Computed values

Compound & Symmetry & Functional & Remark & Result & lab value \\
\hline
Zn4Cd2SeTe5 & No. 156 & DFT (PBEsol) & doubtful: the gap is so narrow that the bands may be inverted & reciprocal of the direction-averaged inverse hole effective mass 0.173 m0 & - \\
wurtzite beryllium telluride & - & PET-OMat-S (machine-learned potential) & - & volume per atom 22.7 Å³/atom & - \\
Hf2ZrMoSi2 & Fmm2 & PET-OMAD-S (machine-learned potential) & - & volume per atom 17.2 Å³/atom & - \\
L10 IrTi & - & PET-OMat-S (machine-learned potential) & - & volume per atom 15.1 Å³/atom & volume 15.21 Å³/atom (diffraction) \\